Computed values

| Formula | Symmetry | Method | Result | experiment |
|---|---|---|---|---|
| tetragonal VB2PO8 | P-4 | DFT-r2SCAN | computed Eg (direct) 3.41 eV | - |
| NaTlS | P4/nmm | DFT-HSE06 | computed Eg (direct) 1.95 eV; mass density 5.56 g/cc | - |
| ilmenite cadmium titanium oxide | R-3 | DFT-HSE06 | computed Eg (direct) 4.77 eV | CdTiO3 (R-3): band gap = 4.0 eV (film, 151.04 nm, UV-Vis transmission) |
| monoclinic K3Na2ThP3 | C2/m | DFT-HSE06 | computed Eg (direct) 1.99 eV | - |
| tetragonal Cs2CdI2Cl2 | I4/mmm | r2SCAN+rVV10 | computed Eg (direct) 2.82 eV | - |
| hexagonal thallium(I) orthovanadate | P63 | DFT-HSE06 | computed Eg (direct) 3.85 eV; computed energy gap including spin-orbit interaction 3.29 eV | - |
| tetragonal ZnBeSe2 | I-42d | DFT-HSE06 | computed Eg (direct) 3.57 eV; mass density 4.83 g/cc; formation energy with respect to competing phases 13 meV per atom | - |
| rhombohedral K2Na2BaSb2 | R3m | DFT-HSE06 | computed Eg (direct) 1.56 eV | - |
| NbS2ICl | C2/m | DFT-HSE06 | computed Eg (direct) 2.21 eV | - |
| trigonal Ge2TeI2 | P-3m1 | DFT-HSE06 | computed Eg (direct) 1.64 eV | - |
| tetragonal Li2ZnGeTe4 | I-4 | DFT-HSE06 | computed Eg (direct) 2.10 eV | - |
| tetragonal ZnAu2SiO4 | P42/nnm | DFT-r2SCAN | computed Eg (direct) 0.99 eV | - |